| compound | space group | system | functional | remark | result | experimental value |
|---|---|---|---|---|---|---|
| 4H-carborundum | - | under 2.5 GPa | HSE06@PBE | - | calculated minimum vertical band gap 4.422 eV | SiC (cubic, F-43m) at ambient pressure: smallest direct gap = 6.0 eV (300 K) |
| TiCoCuPt | P4mm | - | DFT-LDA | doubtful | mean density of states in a window of roughly ±0.2 eV centred on E_F 0.526 states/eV per atom; avg. Fermi velocity v_F 2.212 10⁵ m/s | - |
| In5GaSe6 | - | free-standing 2D crystal, in-plane ε_xx = ε_yy = +0.75% | PBE0@PBE | - | calculated minimum vertical band gap 2.795 eV | - |
| PdPtTe2 | R3m | - | DFT-LDA | - | volume per atom 21.9 Å³/atom | - |
| ordered GaSe0.5S0.5 | - | free-standing 2D crystal | DFT (PBE) | - | mean in-plane stiffness (2D Young's modulus) 70.49 N/m | - |
| ordered ZnS0.6Se0.2Te0.2 | Imm2 | under biaxial strain of -1.5% in the (001) plane | DFT (PBEsol) | doubtful | orientationally averaged effective hole mass (harmonic average) 0.443 m0 | - |
| Ba2SnPbO6 | Fm-3m | -0.8% biaxial strain in the (110) plane | DFT (PBEsol) | - | strain-induced change in total energy 1.716 meV atom⁻¹; ⟨σ_∥⟩ (tension positive) -2.209 GPa | - |
| Ti3VSi4 | Pmmm | ε_biax = +3% in the (010) plane, all other strains zero | DFT (PBE) | - | average nearest-neighbor distance ⟨d_NN⟩ 2.651 Å; shortest V–neighbor distance in the first coordination shell 2.633 Å; longest V bond length in the first coordination shell 2.863 Å | - |
| rock-salt barium monoselenide | Fm-3m | under 2 GPa | r2SCAN meta-GGA | - | volume per atom 35.0 Å³/atom | BaSe (Fm-3m) at ambient pressure: volume = 35.94 Å³/atom (diffraction) |
| Pt (platinum) | Fm-3m | ε_biax = +1.6% in the (001) plane, all other strains zero | MEAM (force field) | - | strain-induced change in total energy 13.79 meV atom⁻¹; ⟨σ_∥⟩ (tension positive) 8.765 GPa | - |
| RhCuAl2 | P2/m | - | DFT (PBE) | - | lowest zone-center optical phonon frequency (negative if imaginary) 116.7 1/cm | - |
| TiVAl2 | P4/mmm | - | r2SCAN meta-GGA | - | formation energy -0.37 eV atom⁻¹ | - |
| SrPbCuO3 | Imm2 | - | DFT (PBEsol) | - | longest Sr bond length in the first coordination shell 2.637 Å | - |
| TlCrS2 | R-3m | - | DFT (PBEsol) | not the ground state | formation energy -0.51 eV atom⁻¹ | - |
| Mn2P2O7 (manganous pyrophosphate) | P21/c | under biaxial strain of +1.6% in the (001) plane | DFT-LDA | not the ground state | magnetization M 0.91 μ_B/atom | - |
| PdAg3Cu2Sn2 | Pm | - | DFT (PBE) | - | length of lattice vector a 5.066 Å; b 4.640 Å; lattice constant c 5.899 Å; density 9.515 g/cm3; average nearest-neighbor distance ⟨d_NN⟩ 2.807 Å; β (conventional cell) 90.66 deg | - |